First-principles data

With PBE0@PBE, we obtain for an As-on-P substitution in O5PTa in C2/c (1 in every 4 substituted) a calculated largest energy gap near the Fermi level of 6.303 eV and a calculated HOMO-LUMO gap of 6.303 eV. With DFT-PBE, we obtain for a neutral vacancy on the Ge sublattice (site 2 of 3) in C3Ge3Si2 in P3m1 (32-site supercell) an average outward movement of the atoms coordinating the defect site of -0.397 Å and a displacement d_max of the most displaced host atom of 0.474 Å. Calculations on Ga substituting for Al in Heusler TiRu2Al in Fm-3m (1 in 8) with PET-MAD-S 1.6 (machine-learned potential) yield a substitution energy of 0.43 eV. Calculations on the (100) face of AuZr2 in I4/mmm (9.9 Å thick film) with DFT-PBE yield an E_vac − EF of 3.44 eV. Calculations on a neutral Te-on-In antisite in In2GaTe3 in P-3m1 (24-atom cell, from the pure elements) with DFT-PBEsol yield a formation enthalpy of 0.90 eV. Calculations on a free-standing 2D crystal of ordered In0.5Ga0.5Se0.5Te0.5 in R3m (number of layers: 2) with PBE+D3(BJ) (remark: doubtful) yield an ionisation energy of 4.79 eV. Calculations on a neutral vacancy on the Si sublattice (site 1 of 2) in ordered Ge1.5Si1.5N4 in C2 (supercell size: 28 atoms, reference: pure elements) with DFT-PBEsol yield a formation enthalpy of 10.79 eV. With HSE06@PBE, we obtain for a sheet of 2H-WSSe in P63mc (2 layers) (remark: doubtful) an ionisation energy of 4.51 eV. With PET-OMat-S (machine-learned potential), we obtain for Pb5SSe4 in I4/mmm an average volume per atom of 29.5 Å³ per atom. With DFT-PBEsol, we obtain for a neutral vacancy on the Al sublattice in khatyrkite (Al2Cu) (Al-rich environment, 24 atoms per supercell) a formation enthalpy of 1.49 eV. With DFT-PBEsol, we obtain for the (100) face of ordered Si2.5Ge1.5C in Imm2 (7.0 Å thick film) a surface formation energy of 1.11 J m⁻². With PBE0@PBE, we obtain for the (10-10) face of ordered Mg0.5Zn0.5Se in P6_3mc (7.2 Å thick film) an ionisation energy of 6.94 eV. Calculations on the (0001) surface of In2S3 in R-3c (8.8 Å film) with HSE06+D3(BJ) yield an ionisation energy of 7.50 eV. Calculations on Ge substituting for Al (site 2 of 2) in Li3AlH6 in R-3 (1 in 4) with DFT-r2SCAN yield a total spin magnetic moment of the cell of 0.999 μB and a maximum site-projected spin moment of 0.236 μB. Calculations on the (100) face of CoGe2RhV2 in Pmn2_1 (7.4 Å thick film) with DFT-r2SCAN yield a surface formation energy of 2.04 J m⁻². As measured, undoped Ba2O6ScTa (Fm-3m) has a band gap of 4.66 eV (powder, diffuse reflectance). Calculations on a neutral interstitial H atom in Ba2O6ScTa in P4/mmm (30-site supercell) with HSEsol yield a calculated largest energy gap near the Fermi level of 1.680 eV, a calculated HOMO-LUMO gap of 1.680 eV, a total spin magnetic moment of the cell of 1 μB and a maximum site-projected spin moment of 0.343 μB. Calculations on a (001) slab of tantalum disilicide (TaSi2) (approximately 8 Å thick, with Ge on the outermost Si sites) with DFT-PBE yield a N(EF) of 0.591 states/eV per atom. Calculations on a free-standing 2D crystal of ordered Sn0.25Ge0.75S0.375Se0.625 in Pm (thickness 1 layer) with HSE06@PBE yield a calculated min. direct gap of 1.691 eV. Experiment gives bulk H2NiO2 (P-3m1) a band gap of 3.5 eV (powder, UV-Vis diffuse reflectance edge). With DFT-HSE06, we obtain for a sheet of H2NiO2 in P-3m1 (1 layer) a calculated Eg of 2.98 eV. With DFT (LDA), we obtain for a neutral vacancy on the Si sublattice (site 2 of 3) in ordered Sn0.2Si0.3Ge0.5 in Cm (supercell size: 30 atoms, reference: pure elements) (remark: doubtful: it includes the strain energy of another functional's geometry) a formation enthalpy of 1.57 eV. With optB88-vdW, we obtain for the (10-10) surface of HfRe2 in P63/mmc (13.6 Å film) (remark: doubtful: it includes the strain energy of another functional's geometry) a surface formation energy of 3.03 J m⁻². In experiments on the (110) surface of ZnTe (F-43m), the ionisation energy is 5.75 eV ((110) face). Calculations on the (110) face of zinc telluride (ZnTe) (6.5 Å thick film) with DFT-HSE06 yield an ionisation energy of 5.79 eV. Calculations on neutral Fe on the Co site (14-fold site) in Co3Fe2 in I4/mmm (Fe-rich environment, 25 atoms per supercell) with rSCAN (remark: doubtful: it includes the strain energy of another functional's geometry) yield a formation enthalpy of -0.25 eV. With HSE06@PBE, we obtain for a free-standing 2D crystal of ordered InSe0.5S0.5 in P3m1 (number of layers: 2) an ionisation energy of 6.20 eV. With DFT-PBE, we obtain for a Se-on-P substitution in ordered RuP0.5Sb0.5 in Pmn2_1 (doped with 12.5% selenium) a lattice parameter a of 3.221 Å, a unit-cell edge length b of 6.377 Å, a lattice parameter c of 6.289 Å, an average distance from the dopant site to its 6 nearest neighbors of 2.577 Å and a relative change in mean atomic volume of 1.469 %. With DFT-PBEsol, we obtain for a neutral interstitial F atom in rutile tin dioxide in P4_2/mnm (24-site supercell) a displacement d_max of the most displaced host atom of 0.364 Å. With DFT-PBE, we obtain for the (110) surface of HgTe in F-43m (9.4 Å film) a surface formation energy of 0.10 J m⁻². With DFT-r2SCAN, we obtain for Cd3Nb2P3Sb in R3m a mean density of states in a window of roughly ±0.4 eV centred on EF of 0.573 states/eV per atom. With PBE+D3(BJ), we obtain for a Hg-on-Ga substitution in IGZO (InGaZnO4) in R3m (1 in every 4 substituted) (remark: doubtful) a total spin magnetic moment of the cell of 0.906 μB. With DFT-PBE, we obtain for the (10-10) face of sudburyite (palladium antimonide) in P6_3/mmc (14.3 Å thick film) an average nearest-neighbour interatomic distance of 2.735 Å, a vertical distance between the film's topmost and bottommost nuclei of 12.76 Å and a minimum atomic pair distance r_min of 2.710 Å. With DFT-PBEsol, we obtain for ordered Ca0.5Ba0.5HfO3 in Amm2 a heat of formation of -3.46 eV per atom. With DFT-PBE, we obtain for MoO4Ta in P2_1/c a lattice parameter a of 5.672 Å, a unit-cell edge length b of 4.958 Å, a lattice parameter c of 5.713 Å, a calculated density of 8.123 g/cm³, an average nearest-neighbour interatomic distance of 2.006 Å and a ∠(a, c) of the conventional cell of 119.8 deg.